PET-OMat-S (machine-learned potential) predicts that the calcium hafnium nitride CaHfN<sub>2</sub> (space group P4/nmm) has a lowest zone-centre optic mode frequency (negative when imaginary) of -39.80 cm⁻¹. PET-OMat-S+D3(BJ) (machine-learned potential) gives C<sub>14</sub>H<sub>12</sub>O<sub>8</sub>S<sub>4</sub> (space group P-1) (+2.4% axial strain in the [100] direction) a mean atomic volume of 11.2 Å^3/atom. Experiment gives unstrained C14H12O8S4 (P-1) a volume of 11.43 Å³/atom (100 K, diffraction). r2SCAN meta-GGA gives the lutetium tantalum oxide LuTaO<sub>4</sub> (space group Cmc2<sub>1</sub>) (+1% axial strain in the [001] direction) a hole conductivity effective mass (directional harmonic mean) of 1.884 m_0, an energy relative to the unstrained structure of 0.761 meV/atom and an axial stress under uniaxial loading (tensile positive) of 2.266 GPa. rev-vdW-DF2 gives the lead cadmium selenide Pb<sub>3</sub>CdSe<sub>4</sub> (space group Amm2) (2 GPa) a median photon energy of the optical transitions of 2.522 eV. SevenNet-0 (machine-learned potential) gives the barium nickel antimonide BaNi<sub>2</sub>Sb<sub>2</sub> (space group I4/mmm) (remark: without LO-TO splitting) a highest optical phonon frequency at Γ of 172 cm⁻¹. r2SCAN meta-GGA gives kesterite CdCu<sub>2</sub>GeSe<sub>4</sub> (in the unit cell of MgCu<sub>2</sub>GeSe<sub>4</sub>) a computed direct band gap of 0.228 eV. Experimentally, unstrained CdCu2GeSe4 (tetragonal stannite, I-42m) has a band gap of 1.2 eV (single crystal, 300 K, optical absorption). r2SCAN meta-GGA predicts that intermetallic Ni<sub>3</sub>Pd<sub>2</sub>Al (space group C2/m) (in the unit cell of Ni<sub>3</sub>Cu<sub>2</sub>Al) has an electronic density of states near the Fermi level (within about 0.2 eV) of 0.835 states/eV per atom. DFT-LDA predicts that intermetallic BaZnCdGa<sub>2</sub> (space group Imm2) has a formation energy from the elements of -0.38 eV atom⁻¹. optB88-vdW predicts that NiAs-type PdTe has a mean atomic volume of 22.9 Å^3/atom. Experiment gives it a volume of 21.17 Å³/atom (diffraction). r2SCAN meta-GGA predicts that the copper cobalt sulfide Cu<sub>2</sub>CoS<sub>3</sub> (space group Pmmn) (+0.5% axial strain in the [001] direction) has a largest Cu–ligand distance in the first coordination shell of 2.298 Å. SevenNet-l3i5 (machine-learned potential) gives the strontium silver bismuth fluoride SrAg<sub>2</sub>BiF<sub>8</sub> (space group P-1) a formation energy from the elements of -2.28 eV atom⁻¹. HSE06 hybrid DFT predicts that K2Na2PoTe (space group P4/nmm) has a mean atomic volume of 36.4 Å^3/atom. HSE06+D3(BJ) gives Pd<sub>2</sub>GeO<sub>6</sub> (space group C2/m) a computed direct band gap of 3.142 eV. r2SCAN meta-GGA gives the tin magnesium sulfide SnMgS<sub>2</sub> (space group I-42d) a hole conductivity effective mass (directional harmonic mean) of 0.725 m_0. DFT (PBEsol) gives intermetallic TaW<sub>5</sub>Cr (space group Fmm2) a θ<sub>D</sub> from elastic constants of 367.6 K. DFT (PBEsol) gives MgTiFe4 (space group F-43m) (remark: doubtful) a unit-cell parameter a of 6.673 Å, a crystallographic density D<sub>x</sub> of 6.607 g cm⁻³, an average nearest-neighbour interatomic distance of 2.492 Å, a smallest first-neighbour distance of magnesium of 2.766 Å and a largest Mg–ligand distance in the first coordination shell of 2.889 Å.